SevenNet-0+D3(BJ) (machine-learned potential) gives a Pb-on-Ga substitution (Pb_{Ga}) (site 3 of 4) in Ga₆P₅As [R3] (1 in 12) a substitution energy of 1.76 eV.
DFT (r2SCAN) predicts that the Pt₂AgCu₃ (010) surface [Amm2] (7.4 Å film) (remark: doubtful: it includes the strain energy of another functional's geometry) has a surface energy of 1.62 J/m2.
MS2 predicts that zinc-blende SiGe has a volume of 21.4 Å³/atom.
PET-OMat-S+D3(BJ) (machine-learned potential) gives InScGa2Al2N6 [Cm] a volume of 12.2 Å³/atom.
DFT (LDA) gives a (010) film of TiSi (about 8 Å thick, with Mo for the outermost Ti) a net magnetic moment of 0.00 μB/atom.
DFT (PBE) predicts that the (110) surface of LaH3 [Fm-3m] (5.9 Å film) has an electron affinity of 1.60 eV.
HSE06@PBE gives the (010) surface of HfSnO4 [P21/m] (3.5 Å film) a calculated smallest direct gap of 4.545 eV.
DFT (PBE) gives the RuCuAl₂ (110) surface [P4/mmm] (8.7 Å film) a density of states within about 0.2 eV of the Fermi level of 0.442 states/eV per atom.
EAM (force field) predicts that the (100) surface of PtCuAl4 [I422] (12.2 Å film) has a surface energy of 1.25 J/m2.
PET-OMat-S (machine-learned potential) gives the HfZr₂CN₂ (101̄0) surface [P3̄m1] (11.2 Å film) a surface energy of 2.53 J/m2.
DFT (PBEsol) predicts that a Hf-on-vanadium substitution (Hf_{V}) in VCoSi [I4̄m2] (under -1% of biaxial strain in the (001) plane (on the ordered crystal's own axes), 1 in 8) has a substitution energy of 0.42 eV.
MACE-MPA-0+D3(BJ) (machine-learned potential) gives a neutral vacant Zn site (Va_{Zn}) (site 1 of 2) in MgZn₂Te₃ [P3m1] (24-atom cell, from the pure elements) a formation energy of 2.00 eV.
DFT (PBEsol) gives BaPbTi₂O₆ [I4mm] a volume of 12.7 Å³/atom.
DFT (PBE) gives BaSrSi₁₂ [Amm2] a calculated band gap of 0.00 eV.
MACE-MPA-0 (machine-learned potential) predicts that a neutral vacant S site (Va_{S}) in Al₂CS [R3̄m] (28-atom cell, from the pure elements) has a formation energy of 1.97 eV.
HSE03 gives a (0001)-oriented slab of Sc₂O₃ (about 7 Å thick) an ionization energy of 9.37 eV.
DFT (r2SCAN) gives a Hf-on-Ti substitution (Hf_{Ti}) (next to 3 S and 3 Se) in Ti₃SeS₂ [Cm] (1 in 18) a density of states within about 0.4 eV of the Fermi level of 0.254 states/eV per atom.
DFT (PBEsol) predicts that ScInN2 [R-3m] has a mean electron effective mass of 0.70 m_e.
DFT (r2SCAN) gives the InGaMgO₄ (112̄0) surface [R3m] (6.7 Å film) an ionization energy of 6.35 eV.
DFT (PBE) predicts that NiPd [P-3m1] has a volume of 13.4 Å³/atom.
PET-OMat-S (machine-learned potential) gives Cd₂Mg₃Zn₅Te₁₀ [Pm] a bulk modulus of 38 GPa.
DFT (PBEsol) gives KRbTa2O6 [C2/m] a mean distance from Rb to its 4 nearest neighbours of 2.755 Å and a mean distance from K to its 4 nearest neighbours of 2.736 Å.
vdW-DF-cx predicts that the BaSrO₂ (112̄0) surface [R3̄m] (5.7 Å film) (remark: doubtful: it includes the strain energy of another functional's geometry) has a surface energy of 1.45 J/m2.
DFT (PBE) gives the Ge₄Si (100) surface [C2/m] (11.6 Å film, hydrogen-capped) an ionization energy of 4.64 eV.
DFT (PBEsol) predicts that the (010) surface of Cd3SSeTe [Cm] (6.5 Å film) has a surface energy of 0.34 J/m2.
DFT (PBE) gives a (010) film of CdAs (about 8 Å thick) an electron affinity of 3.86 eV.
DFT (PBE) predicts that the B1 MgO (001) surface (12.5 Å film) has an ionization energy of 5.15 eV. When MgO (Fm-3m) is measured, the ionisation energy is 6.7 eV (MIES).
PBE0@PBE gives In₂Ga₃As₅ [C2] a calculated band gap of 1.35 eV. Experiment gives Ga0.6In0.4As (alloy, F-43m) a band gap of 0.9 eV (polycrystal, direct, n-type, extrapolated to 0 K, optical absorption).
optB88-vdW gives a neutral vacant Ti site (Va_{Ti}) (site 2 of 2) in NbTi₃O₈ [Cmmm] (24-atom cell, from the pure elements) (remark: doubtful: it includes the strain energy of another functional's geometry) a formation energy of 9.45 eV.
SevenNet-0 (machine-learned potential) gives α-Ga₂O₃ [R3̄c] a volume of 10.1 Å³/atom. Experimentally, Ga2O3 (C2/m) has a volume of 10.44 Å³/atom (273 K, diffraction).
DFT (PBEsol) predicts that the NbNiSi (110) surface [F4̄3m] (7.9 Å film) (remark: doubtful) has a density of states within about 0.2 eV of the Fermi level of 0.440 states/eV per atom.
PBE+D3(BJ) gives a neutral Sn antisite on the S site (Sn_{S}) (next to 3 Ta) in TaSnS₄ [P3̄m1] (24-atom cell, from the pure elements) a formation energy of 2.49 eV.